Computed values

According to SevenNet-l3i5 (machine-learned potential), CsKSnF6 [P3m1] has a G_VRH of 4.21 GPa, a Hill Young's modulus EH of 11.08 GPa, a second-order elastic constant C11 of 30.88 GPa, a second-order elastic constant C12 of 10.73 GPa, a second-order elastic constant C13 of 5.28 GPa and a second-order elastic constant C33 of 8.14 GPa. According to PBE, GaBP2 [P3m1] (uniaxially strained by +2% along [0001], zero transverse strain) has an average distance from each atom to its closest neighbor of 2.107 Å, a shortest P–neighbor distance in the first coordination shell of 2.008 Å and a distance from phosphorus to the furthest atom in its first coordination sphere of 2.406 Å. According to GW (G₀W₀@PBE), c-BAs has a calculated band gap Eg of 1.8 eV. Experimentally, it has a band gap of 1.81 eV (cubic). At the rSCAN level, ellisite (Tl3AsS3) [R3m] (at 6 gigapascals) shows a calculated minimum direct energy gap of 0.614 eV. At the PBEsol level, ZnTe [F-43m] (-4.5% uniaxial strain along [110]) shows a ΔE vs. the undeformed cell of 12.73 meV/atom and a longitudinal stress in uniaxial tension (+) or compression (−) of -3.247 GPa. According to MACE-MPA-0 (machine-learned potential), Y2CoO4 [I4/mmm] has a lowest ω_opt(Γ) (< 0 if imaginary) of -81.61 cm-1. At the revPBE level, PtNiRuSi6 [Imm2] shows a N(E) within ~0.2 eV of EF of 0.243 states/eV per atom. According to rev-vdW-DF2, a 2D slab of WMoS4 (ε_biax = +1.5% in plane) has a ΔE vs. the undeformed cell of 7.042 meV/atom and an avg. in-plane σ2D (tension > 0) of 2.503 N/m. At the LDA level, B2 HfCo [Pm-3m] (remark: not the ground state; doubtful) shows a maximum local spin moment of 0.001 μB. At the PBE+D3 level, zinc-blende GaP [F-43m] shows an atomic volume of 21 Å³ per atom. When it is measured, the volume is 20.24 Å³/atom (diffraction). At the PET-OMat-S (machine-learned potential) level, a 2D slab of TaSnSe4 shows a ΔHf of -0.6 eV/atom. According to PET-OMat-S (machine-learned potential), Au4N3Cl3 [C2] has a G_VRH of 20.52 GPa and a Hill Young's modulus EH of 52.73 GPa. According to MACE-MPA-0 (machine-learned potential), In2AlGaSb2As2 [Fmm2] has a ΔHf of -0.2 eV/atom. At the r2SCAN level, FePO4-II (ferromagnetic configuration) shows a ΔHf of -2.1 eV/atom. Experiment gives FePO4 (phase not stated) a formation enthalpy of -1297.5 kJ/mol (298 K). According to r2SCAN, Cs2AuSbI6 [P4/mmm] has an atomic volume of 43 Å³ per atom. According to PBEsol, HfZr2N3 [C2/m] (uniaxially strained by -3% along [001], zero transverse strain) has a N(E) within ~0.4 eV of EF of 0.304 states/eV per atom, a ΔE vs. the undeformed cell of 16.78 meV/atom and a longitudinal stress in uniaxial tension (+) or compression (−) of -15.84 GPa. At the PET-OMAD-S (machine-learned potential) level, a 2D slab of NbWS4 (+2% in-plane uniaxial strain perpendicular to the shortest lattice vector) shows a ΔE vs. the undeformed cell of 3.454 meV/atom and a uniaxial stress as force per unit width (positive for tension) of 1.830 N/m. According to PBE, V6Cu6B [Fd-3m] has an atomic volume of 12 Å³ per atom. According to PBEsol, Y2Mn2O3S3 [P-4m2] has a calculated band gap Eg of 0.0 eV. According to PBE, a 2D slab of In6TeS2Se3 (ε_biax = +2.4% in plane) has a ΔE vs. the undeformed cell of 7.613 meV/atom and an avg. in-plane σ2D (tension > 0) of 1.373 N/m. At the r2SCAN level, bcc Sn [Im-3m] shows an atomic volume of 27 Å³ per atom. Experiment gives Sn (I41/amd) a volume of 27.06 Å³/atom (298 K, diffraction). At the PBE level, a 2D slab of Sn2PtS2Se4 (ε_biax = +3.2% in plane) shows an electron affinity of 5.0 eV. At the SevenNet-l3i5 (machine-learned potential) level, tetragonal BaTiO3 [P4mm] shows a ΔHf of -3.1 eV/atom. Experimentally, it has a formation enthalpy of -1660 kJ/mol (298 K, Barin's thermochemical tables). According to r2SCAN+rVV10, PbSi3C3Sn [P3m1] (ε_biax = +0.8% in the (0001) plane) has an a-axis lattice constant of 3.146 Å, a c-axis lattice parameter of 14.29 Å, a density of 6.050 g/cm^3, an average distance from each atom to its closest neighbor of 2.059 Å, a shortest C–neighbor distance in the first coordination shell of 1.903 Å and a distance from carbon to the furthest atom in its first coordination sphere of 1.912 Å. At the PBEsol level, A15 V3As [Pm-3n] shows an atomic volume of 13 Å³ per atom. According to PBEsol, PbSnHf2O6 [P4/mmm] has an atomic volume of 14 Å³ per atom. At the LDA level, a 2D slab of KI (at the lattice parameters of TlI) shows an electron affinity of 1.3 eV. According to GFN1-xTB (tight binding), B5N2P3 [Imm2] has a calculated band gap Eg of 2.1 eV. At the SCAN level, B2 MnRh shows a calculated band gap Eg of 0.0 eV. According to LDA (VWN), PtFeNi6 [Fm-3m] has a net magnetic moment μ of 0.9 μB/atom. At the PBE level, HfV3Si4 [Pmm2] shows an a-axis lattice constant of 3.161 Å, a b lattice parameter of 7.870 Å, a c-axis lattice parameter of 4.645 Å, a density of 6.374 g/cm^3, an average distance from each atom to its closest neighbor of 2.554 Å and a shortest V–neighbor distance in the first coordination shell of 2.509 Å. According to PBE, ZrSiC2 [P63mc] has a ΔHf of 0.0 eV/atom.